Computed values

Crystal, Space group, System, Theory, Gibbs free energy relative to the stable Pourbaix phases at 1.23 V and pH 7 [eV/atom], "Fraction of non-O, non-H atoms dissolved or released as gas at pH 7 and 1.23 V [%]", "V(O-containing solid products)/V(parent) at pH 7, E = 1.23 V"
hexagonal CaAs₂O₆, #193, pH: 7, "a Pourbaix diagram (r2SCAN, with tabulated energies of ions and oxides)", 0.08, 100, 0.0
rhombohedral CaSn₂Ru(SO₄)₆, #146, pH: 7, "a Pourbaix diagram (r2SCAN, with tabulated energies of ions and oxides)", 0.35, 70, 0.2
triclinic Ca₁₃Pb₂Ti₁₅Tc₂O₄₈, #1, pH: 7, "a Pourbaix diagram (r2SCAN, with tabulated energies of ions and oxides)", 0.22, 47, 0.6
hexagonal Ti₄PbC₃, #194, pH: 7, "a Pourbaix diagram (r2SCAN, with tabulated energies of ions and oxides)", 5.71, 38, 1.6